Simulation summary

Formula	Space group	Case	observed	Method	Remark	Volume [Å³/atom]
ordered ZnS0.8Se0.2	R3m, no. 160	-	-	Stillinger-Weber (force field)	-	20.4
Sc7InN8	C2/m	-	-	PET-MAD-S 1.6 (machine-learned potential)	-	11.5
ordered In0.75Al0.25N	Pm, no. 6	uniaxial strain ∥ [010]: -1.5%	-	PBE	-	14.4
corundum-type indium sesquioxide	R-3c, no. 167	-	volume = 12.61 Å³/atom (diffraction)	LDA	-	12.4
Hf3SnO8	Pmm2, no. 25	uniaxial strain ∥ [100]: +2%	-	PET-OMAD-S (machine-learned potential)	-	11.1
Ba2ZrTiO6	Amm2, no. 38	-	-	rigid-ion Morse (force field)	doubtful	13.9
BaCaTi2O6	Amm2, no. 38	under biaxial strain of -1.5% in the (001) plane	-	r2SCAN	-	12.0
zinc-blende Si0.5Ge0.5	-	under biaxial strain of +1.6% in the (001) plane	-	Tersoff (force field)	-	21.7
Be2Zn3S3Se2	R3m, no. 160	-	-	AM05	-	18.4
YInAlN3	I4mm, no. 107	-	-	PET-OMat-S (machine-learned potential)	-	12.4
rock-salt tin(II) sulfide	Fm-3m, no. 225	-	volume = 24.39 Å³/atom (diffraction)	r2SCAN	-	24.4
Au3Cu2Ag3	P-4m2	+3% biaxial strain in the (001) plane	-	MACE-MPA-0 (machine-learned potential)	-	16.8
LaRu3Si2	P6/mmm, no. 191	uniaxial strain ∥ [0001]: -3%	unstrained LaRu3Si2 (P63/m): volume = 16.55 Å³/atom (diffraction)	MACE-MPA-0 (machine-learned potential)	-	16.9
In5GaN6	P3m1	-0.5% uniaxial strain along [0001]	-	PBE	-	15.3
ordered In0.4Al0.6As	R3m, no. 160	under biaxial strain of +1% in the (0001) plane	-	LDA	-	24.7
tetragonal barium titanium oxide	-	under biaxial strain of +0.75% in the (001) plane	unstrained BaTiO3 (P4mm): volume = 12.81 Å³/atom (298 K, diffraction)	PBEsol	-	12.8
B2 ruthenium monosilicide	-	-	-	PBEsol	-	12.3
InAlB2N4	Pm, no. 6	under biaxial strain of +2% in the (010) plane	-	r2SCAN	-	10.6
ScGaO3	I4/mcm, no. 140	-	-	PBEsol	-	10.3
Mg2Al5	I4/mmm	-	-	MEAM (force field)	-	18.3
PbZn3Se2Te2	Cm	-2.4% biaxial strain in the (010) plane	-	PBE+D3	-	28.4
Fe20Pd3As6	Fm-3m, no. 225	-	-	PBE	-	13.3
AuCu6	R-3m, no. 166	uniaxial strain ∥ [0001]: -1%	-	EAM (force field)	-	12.8
ordered Zr0.25Ti0.75O2	Cm, no. 8	under biaxial strain of +2.4% in the (100) plane	-	GFN1-xTB (tight binding)	-	11.6